{"formula": "NaTaO3", "sg": "Pnma", "case": "at 3 GPa", "xc": "PBEsol", "remark": "doubtful", "directionally averaged hole effective mass (harmonic mean) [m_e]": 2.399}
{"formula": "As2C2NbZr5", "sg": "No. 38", "xc": "r2SCAN", "density ρ [g cm⁻³]": 7.122, "⟨d_NN⟩ [Å]": 2.359, "unit-cell edge length a [Å]": 8.561, "unit-cell edge length b [Å]": 3.487, "c lattice constant [Å]": 11.29, "avg. NN distance at the Zr site (2 neighbors) [Å]": 2.326}
{"formula": "Ga2Mn2Si", "sg": "No. 164", "case": "(0001)-plane biaxial strain: -3%", "xc": "r2SCAN", "DOS near E_F (about ±0.2 eV) [states/eV per atom]": 0.416, "near-E_F spin polarization [%]": -27.95, "largest local magnetic moment (spin contribution) [μB]": 2.408}
{"formula": "Cs3KRb2Te6", "sg": "Imm2", "xc": "SevenNet-l3i5 (machine-learned potential)", "remark": "doubtful: it relaxed to a cell whose proportions differ from the given one's by over 8%", "min. optical phonon freq. at Γ (imag. as negative) [1/cm]": 24.29}
{"formula": "CdHgMg2Se4", "sg": "No. 156", "xc": "PBEsol", "electron effective mass [m_e]": 0.08}
{"formula": "FeP2Ru", "sg": "No. 11", "case": "(001)-plane biaxial strain: +1%", "xc": "PBEsol", "cell volume per atom [Å³/atom]": 12.2}
{"formula": "AgBa4CuO8Sb2", "sg": "No. 139", "xc": "SOGGA", "remark": "doubtful: it includes the strain energy of another functional's geometry", "ΔH_f [eV/atom]": -1.61}
{"formula": "NbW2Ge2Si4", "sg": "Fmm2", "xc": "PBEsol", "Debye temperature from elastic constants [K]": 561.4}
{"formula": "La3O7Pd2", "sg": "No. 139", "xc": "AM05+SOC", "DOS near E_F (about ±0.4 eV) [states/eV per atom]": 0.184}
{"formula": "AlB2-type B2Cr", "sg": "No. 191", "case": "(0001)-plane biaxial strain: +1%", "xc": "MACE-MPA-0 (machine-learned potential)", "E_strain [meV atom⁻¹]": 3.167, "mean in-plane stress σ_∥ (positive = tensile) [GPa]": 6.709}
{"formula": "Li2O7Si3", "sg": "No. 57", "case": "+1.6% strain applied along the [100] axis", "xc": "HSE06", "unit-cell edge length a [Å]": 6.084, "unit-cell edge length b [Å]": 4.875, "c lattice constant [Å]": 19.61, "density ρ [g cm⁻³]": 2.399, "⟨d_NN⟩ [Å]": 1.660, "shortest O–neighbor distance in the first coordination shell [Å]": 1.581, "measured": "Li2O7Si3 (Pbcm): a = 5.997, b = 4.869, c = 19.648 Å (298 K, diffraction, on the paper's own axes)"}
{"formula": "As2EuPd2Sr", "sg": "No. 44", "xc": "PBEsol", "cell volume per atom [Å³/atom]": 22.1}
{"formula": "CuPdV3", "sg": "No. 107", "xc": "MS1", "DOS near E_F (about ±0.2 eV) [states/eV per atom]": 0.805}
{"formula": "C8H12Cl4N4O2V2", "sg": "No. 2", "case": "1 GPa", "xc": "optB88-vdW+U", "net spin moment [μB per atom]": 0.06}
{"formula": "Al5Cr2V2", "sg": "No. 71", "case": "(001)-plane biaxial strain: +1%", "xc": "r2SCAN", "net spin moment [μB per atom]": 0.17}
{"formula": "Co4MnPd", "sg": "No. 10", "xc": "vdW-DF-cx", "net spin moment [μB per atom]": 1.74}
{"formula": "CaCd5Se6", "sg": "No. 12", "xc": "r2SCAN", "cell volume per atom [Å³/atom]": 23.6}
{"formula": "AlTi5W4", "sg": "No. 123", "xc": "PBEsol", "DOS near E_F (about ±0.2 eV) [states/eV per atom]": 1.215, "VRH shear modulus G [GPa]": 51.20, "aggregate Young's modulus Y (VRH) [GPa]": 140.2, "elastic constant C11 [GPa]": 242.5, "elastic constant C12 [GPa]": 155.5, "elastic constant C13 [GPa]": 142.8}
{"formula": "FeMnSn", "sg": "No. 62", "xc": "N12", "remark": "doubtful: it includes the strain energy of another functional's geometry", "ΔH_f [eV/atom]": 0.00}
{"formula": "Al2Bi2Ca", "sg": "No. 194", "xc": "r2SCAN", "bulk modulus B_0 [GPa]": 43}
{"formula": "AgBa4Li3Pd4Zn4", "sg": "No. 160", "xc": "HSE06", "calculated energy gap [eV]": 0.00}
{"formula": "PtAuPb2", "sg": "P-3m1", "xc": "LDA", "remark": "without LO-TO splitting", "highest phonon wavenumber at q = 0 (without LO–TO splitting) [1/cm]": 176}
{"formula": "C18H8N4O2", "sg": "No. 14", "case": "1 GPa", "xc": "MACE-MPA-0+D3(BJ) (machine-learned potential)", "remark": "doubtful: it relaxed to a cell whose proportions differ from the given one's by over 8%", "cell volume per atom [Å³/atom]": 9.5, "measured": "C18H8N4O2 (P21/c) at ambient pressure: volume = 10.16 Å³/atom (296 K, diffraction)"}
{"formula": "C18H10Cl2N2O4", "sg": "No. 14", "case": "6 GPa", "xc": "rVV10", "remark": "without LO-TO splitting", "highest phonon wavenumber at q = 0 (without LO–TO splitting) [1/cm]": 3228}